Computed values

Task: estimate the MEAM (force field) result for α-titanium (space group P63/mmc).
Answer: volume 17.6 Å³ per atom
In experiments on it, the volume is 17.66 Å³/atom (diffraction).

Q: What does PET-OMAD-S (machine-learned potential) give for NbWVC3 (space group Cm)?
A: The bulk modulus is 296 GPa.

Q: What does DFT-LDA give for MnCoPtNi (space group P-1)?
A: The density of states within about 0.4 eV of the Fermi level is 1.490 states/eV per atom, the spin polarisation near the Fermi level is 4.33 % and the largest spin moment on one atom is 2.979 μB.

Task: estimate the HSE06+D3(BJ) result for ThSe2Cl2 (space group C2/m) (+1.5% equibiaxial strain in (001)).
Answer: computed smallest direct gap 1.875 eV, energy relative to the unstrained cell 2.706 meV/atom and mean in-plane stress, positive in tension 1.016 GPa

Task: estimate the HSE06 hybrid DFT result for TaZn2Si (space group P4/mmm).
Answer: lowest optical phonon at the zone centre (negative if imaginary) 112.2 cm⁻¹

Q: What does HLE16 give for CaZn3O4 (space group R-3m)?
A: The computed band gap is 3.16 eV.

Task: estimate the GGA-PBEsol result for AgSn4 (space group I4/mmm) (remark: doubtful).
Answer: density of states within about 0.2 eV of the Fermi level 0.457 states/eV per atom

Q: What does HSEsol give for Nb4N5 (space group I4/m)?
A: The computed band gap is 0.00 eV.

Task: estimate the GGA-PBEsol result for CsRbP2F8 (space group C2).
Answer: electron effective mass 1.48 electron masses

Q: What does r2SCAN meta-GGA give for Hf2CN4 (space group P-3m1) (remark: without LO-TO splitting)?
A: The highest zone-center phonon is 2113 cm⁻¹.

Task: estimate the HSE06 hybrid DFT result for BiGaO3 (space group Pcca) (+1.2% uniaxial strain along [001]).
Answer: computed band gap 3.16 eV

Q: What does GGA-PBEsol give for CsRbKSb (space group F-43m) (remark: doubtful)?
A: The static dielectric constant is 18.6.